Calculated properties

formula  space group  case  functional  remark  result  expt.
Al3YB2N6  P3m1  under 10 GPa  DFT (PBEsol)  -  reciprocal of the direction-averaged inverse hole effective mass 0.733 m_e  -
ScBi2FeO6  R-3  -  LDA+U  -  net magnetic moment μ 0.50 μB per atom  -
WSi8  I4/mmm  lattice parameters set to WAl8 values  r2SCAN+SOC  -  mean density of states in a window of roughly ±0.2 eV centred on EF 0.388 states/eV per atom  -
NbAlHfN3  P-3m1  ordered, space group P-3m1, 33% unlike pairs  HSE12s  -  mean density of states in a window of roughly ±0.4 eV centred on EF 0.217 states/eV per atom  -
PbSiCSn  Pmm2  -  DFT (r2SCAN)  -  enthalpy of formation 0.66 eV per atom  -
Al5Fe6Ge  Cmmm  -  DFT (PBEsol)  -  lattice constant a 4.018 Å; lattice constant b 12.06 Å; lattice parameter c 5.680 Å; density 6.548 g/cm3; avg. NN distance rNN 2.434 Å  -
Ru2DyBP  Cmcm  -  DFT (PBEsol)  -  maximum distance from Ru to its first-shell neighbors 1.921 Å  -
Mn2B (dimanganese boride)  I4/mcm  [100] axis strained uniaxially by -3%  PET-OMAD-S (machine-learned potential)  -  atomic volume 8.4 Å³/atom  unstrained Mn2B (I4/mcm): volume = 9.29 Å³/atom (diffraction)
Fe6HfGe6  P6/mmm  ε_biax = -2.4% in the (10-10) plane  DFT (PBEsol)  doubtful  E(ε) − E(0) 17.52 meV atom⁻¹  -
Sn2BiNaO6  C2/m  -  MACE-MPA-0 (machine-learned potential)  -  enthalpy of formation -1.57 eV per atom  -
yuanjiangite (SnAu)  -  -  PET-OMat-S (machine-learned potential)  -  C44 20.48 GPa; Poisson's ratio (Voigt–Reuss–Hill average) 0.369; longitudinal sound speed in the polycrystalline material 2.902 km s⁻¹; aggregate shear-wave velocity VS 1.323 km s⁻¹; θD from elastic constants 154.2 K  Poisson's ratio = 0.3 (δ, polycrystal, resonance)
SnTaHfSe6  P3m1  -  MS2  doubtful: it includes the strain energy of another functional's geometry  enthalpy of formation -0.81 eV per atom  -
LuTiNO2  Imma  -  DFT (r2SCAN)  -  lattice constant a 5.367 Å; lattice constant b 7.734 Å; lattice parameter c 5.409 Å; density 7.953 g/cm3; avg. NN distance rNN 2.033 Å  -
Ba4O2TeSe  Amm2  -  MACE-MPA-0 (machine-learned potential)  -  atomic volume 32.9 Å³/atom  -
PbMg3SrN4  Cm  -  TM  -  calculated minimum vertical band gap 0.509 eV  -
ZrCaN2  I41/amd  -  PET-OMAD-S (machine-learned potential)  -  enthalpy of formation -1.61 eV per atom  -
AgNiCo2Mo4  Pmm2  -  DFT (PBEsol)  -  enthalpy of formation 0.17 eV per atom  -
ZrTeSe2  Pm  on the lattice of ZrTeS2  MS-B86bl  -  mean density of states in a window of roughly ±0.2 eV centred on EF 0.187 states/eV per atom  -
PdSe2Br6  P-1  -  r2SCAN+D3(BJ)  -  G_VRH 4.21 GPa; E_Hill 11.32 GPa; Poisson's ratio (Voigt–Reuss–Hill average) 0.346  -
SmOF (samarium oxyfluoride)  P4/nmm  -  SevenNet-l3i5 (machine-learned potential)  -  enthalpy of formation -3.72 eV per atom  -
ZnRbSeH  R-3m  -  hybrid DFT (HSE06)  -  calculated minimum vertical band gap 2.929 eV  -
SnHgCu2S4  Aem2  -  DFT (PBEsol)  -  enthalpy of formation -0.29 eV per atom  -
SnSiO4  P312  +1.5% biaxial strain in the (0001) plane  DFT (PBEsol)  -  me* 0.59 m_e  -
CaRhCoP2  I-4m2  at 12 GPa  DFT (r2SCAN)  -  calculated band gap 0.00 eV  -